First-principles data

Calculations on trigonal Hg₃Mg₃S₅Te in P3m1 (cell parameters taken from Cd₃Mg₃S₅Te) with r2SCAN0 yield a theoretical minimum direct band gap of 0.955 eV.
With optB88-vdW, we obtain for triclinic BiInO₈Ta₂ in P1̄ (-0.8% equibiaxial strain in (001)) a theoretical minimum direct band gap of 3.239 eV.
With B3PW91, we obtain for orthorhombic ordered Mg₀.₂₅Zn₀.₇₅O in Amm2 a theoretical minimum direct band gap of 3.312 eV. In the lab, Mg0.25Zn0.75O (alloy, P63mc) shows a band gap of 3.83 eV (film, optical absorption).
Calculations on trigonal AsB₆P₂Sb₃ in P3m1 with DFT-HSE06 yield a theoretical minimum direct band gap of 1.510 eV and a m_h* (harmonic average over directions) of 0.276 m0.
Calculations on monoclinic Mg₂V₂O₇ (magnesium pyrovanadate) in C2/m (cell parameters taken from Cd₂V₂O₇) with M08-SO yield a theoretical minimum direct band gap of 7.750 eV.
With DD-r2SCANH, we obtain for trigonal F₆NaScSr in P312 a theoretical minimum direct band gap of 13.09 eV.
With DFT-HSE06, we obtain for orthorhombic Br₂LiO₄Sb₃ in Amm2 a theoretical minimum direct band gap of 3.500 eV.
With r2SCAN+SOC, we obtain for trigonal Al₂C₂Ca in P3̄m1 a theoretical minimum direct band gap of 2.229 eV.
Calculations on rhombohedral ordered Hg₀.₂₅Zn₀.₇₅Se₀.₅Te₀.₅ in R3m with DFT-r2SCAN (remark: doubtful: the gap is so narrow that the bands may be crossed or inverted) yield a theoretical minimum direct band gap of 0.044 eV.
With evGW0@r2SCAN, we obtain for orthorhombic SiC (silicon carbide) in Imm2 a theoretical minimum direct band gap of 2.488 eV. In the lab, SiC (3C, F-43m) shows a smallest direct gap of 6.0 eV (298 K).
Calculations on monoclinic BiNbO₄ (bismuth niobate) in C2/c (under biaxial strain of +2% in the (001) plane, other dimensions fixed) with DFT-r2SCAN yield a theoretical minimum direct band gap of 3.181 eV. In experiments on BiNbO4 (P-1), the optical gap is 3.36 eV (at an unstated temperature, by diffuse reflectance, on a polycrystal).
With DFT-HSE06, we obtain for tetragonal Hg₃N₄W in I4̄2m a theoretical minimum direct band gap of 1.538 eV.
With DFT-HSE06, we obtain for orthorhombic ordered AlP₀.₇₅Sb₀.₂₅ in Amm2 (-1% [100] uniaxial strain) a theoretical minimum direct band gap of 1.037 eV.
Calculations on Al6As5Sb in P-4m2 (at 3 GPa) with DFT-HSE06 yield a theoretical minimum direct band gap of 1.660 eV.
Calculations on orthorhombic ZrGeO₄ (zirconium germanate) in C222₁ with DFT-HSE06 yield a theoretical minimum direct band gap of 6.344 eV.
With r2SCAN+D4, we obtain for monoclinic AuLaSe₂ in C2/m a theoretical minimum direct band gap of 1.425 eV.
With DFT-HSE06, we obtain for rhombohedral B₂BaHfO₆ in R3̄ a theoretical minimum direct band gap of 6.550 eV.
With DFT-HSE06, we obtain for tetragonal AlCuMg₂Se₄ in I4̄2m (-1.5% equibiaxial strain in (100)) a theoretical minimum direct band gap of 2.746 eV, a ΔE vs. the undeformed cell of 2.128 meV/atom and an average in-plane normal stress (+ tensile, − compressive) of -0.952 GPa.
Calculations on hexagonal Cd₂HgS₃ in P6₃mc with DFT-HSE06 yield a theoretical minimum direct band gap of 1.438 eV.
Calculations on monoclinic cobalt diarsenide (-0.5% [010] uniaxial strain) with r2SCAN+rVV10 yield a theoretical minimum direct band gap of 0.300 eV. As measured, unstrained CoAs2 (P21/c) has a band gap of 0.35 eV (thermal gap, approximate).
With DFT-HSE06, we obtain for monoclinic LiMg₃O₄Tl in Cm a theoretical minimum direct band gap of 3.901 eV.
Calculations on triclinic Cu₂S₃SeSnZn in P1 (+2% [010] uniaxial strain) with vdW-DF3-opt1 (remark: doubtful: the gap is so narrow that the bands may be crossed or inverted) yield a theoretical minimum direct band gap of 0.034 eV.
With DFT-HSE06, we obtain for cubic MgTiF₆ (magnesium hexafluorotitanate) in Fm3̄m (cell parameters taken from MgZrF₆) a theoretical minimum direct band gap of 6.617 eV.
With DFT (LDA), we obtain for 1T-PtS2 in P-3m1 a theoretical minimum direct band gap of 0.723 eV.
Calculations on rhombohedral Ag₆As₂O₆SSe in R3 with DFT (LDA) yield a theoretical minimum direct band gap of 0.591 eV.
With DD-r2SCANH, we obtain for triclinic GaOPS₃ in P1 a theoretical minimum direct band gap of 5.046 eV.
Calculations on orthorhombic AuI₃Rb₄ in Cmmm (6 GPa) with DFT-r2SCAN yield a theoretical minimum direct band gap of 3.751 eV.
With HSEsol, we obtain for tetragonal CaNa₂Se₄Si in I4̄2m a theoretical minimum direct band gap of 3.008 eV.
With vdW-DF-C09, we obtain for γ-Si3N4 in Fd-3m (+1.5% uniaxial strain along [111]) a theoretical minimum direct band gap of 3.211 eV. As measured, unstrained Si3N4 (γ, spinel, Fd-3m) has a band gap of 5.05 eV (direct).
With DD-RSH-CAM, we obtain for tetragonal InPS₄ in I4̄ (+1.5% [001] uniaxial strain, lateral dimensions fixed) a theoretical minimum direct band gap of 4.161 eV. As measured, unstrained InPS4 (I-4) has a band gap of 3.44 eV.
Calculations on hexagonal LiNbO₂ (lithium niobite) in P6₃/mmc (+1% equibiaxial strain in (101̄0)) with HISS yield a theoretical minimum direct band gap of 2.630 eV, a ΔE vs. the undeformed cell of 2.202 meV/atom and an average in-plane normal stress (+ tensile, − compressive) of 3.738 GPa.
Calculations on rhombohedral Zr₃N₄ (zirconium(IV) nitride) in R3̄m with GW (G0W0 from HSE06) yield a theoretical minimum direct band gap of 1.858 eV. As measured, Zr3N4 (cubic (c-Zr3N4), I-43d) has a band gap of 1.6 eV.